DFT-PBEsol predicts that TiNbAlC (P-3m1) (+1.2% axial strain in the [1-100] direction) has a volume per atom of 14.2 Å³ per atom.
DFT-PBEsol gives ordered Hf0.5Zr0.5O2 (Cmmm) (+1% axial strain in the [100] direction) a computed energy band gap of 3.56 eV.
DFT-PBE predicts that VO2(R) (-3.6% axial strain in the [001] direction) has a total magnetic moment per atom of 0.32 μB/atom.
r2SCAN+D4 gives wurtzite H4NF a volume per atom of 10.1 Å³ per atom. In the lab, it shows a volume of 10.17 Å³/atom (diffraction).
Tersoff (force field) gives ordered Ge0.375Si0.625 (Cm) (+1.5% axial strain in the [100] direction) a lowest Γ-point phonon frequency excluding acoustic modes (imaginary reported as negative) of 135.8 cm^-1.
PET-OMat-S (machine-learned potential) predicts that LiGe3O4 (Cmmm) (under 20 GPa pressure) has a volume per atom of 10.3 Å³ per atom.
DFT-PBE predicts that Cu2In5 (I4/mmm) (at 4 GPa) has a volume per atom of 20.5 Å³ per atom.
GW (G₀W₀@PBE) predicts that ordered Ge0.5Si0.5O2 (Pmn21) has a computed energy band gap of 5.77 eV.
optB88-vdW gives ordered AlAs0.5Sb0.5 (R3m) a hole eff. mass (directional harmonic avg.) of 0.192 mₑ, a VRH shear modulus G of 34.75 GPa, a polycrystalline Young's modulus (Hill) of 86.26 GPa, a C11 of 106.7 GPa and a C12 of 31.79 GPa.
DFT-PBEsol predicts that SnWO5 (Pm) (under 5 GPa pressure) has a computed smallest direct gap of 2.092 eV.
DFT-PBEsol gives ordered Si0.5Sn0.5 (R3m) a volume per atom of 26.9 Å³ per atom.
vdW-DF-C09 predicts that LuRbTe2 (I4/mcm) has an electron effective mass m* of 0.88 mₑ.
DFT (LDA) gives GaNbS4 (P2/m) (remark: doubtful: it includes the strain energy of another functional's geometry) a formation enthalpy of -0.81 eV/atom.
CHGNet 0.3.0 (machine-learned potential) predicts that half-Heusler LiZnN (biaxially strained by +0.8% in the (110) plane) has an E(ε) − E(0) of 0.549 meV atom⁻¹ and a mean in-plane stress (negative in compression) of 1.224 GPa.
mBJ gives CuAuRe2O8 (I-4) a computed energy band gap of 0.65 eV.
DFT (LDA) predicts that ordered Ge0.25Si0.75O2 (Immm) has a computed smallest direct gap of 3.464 eV.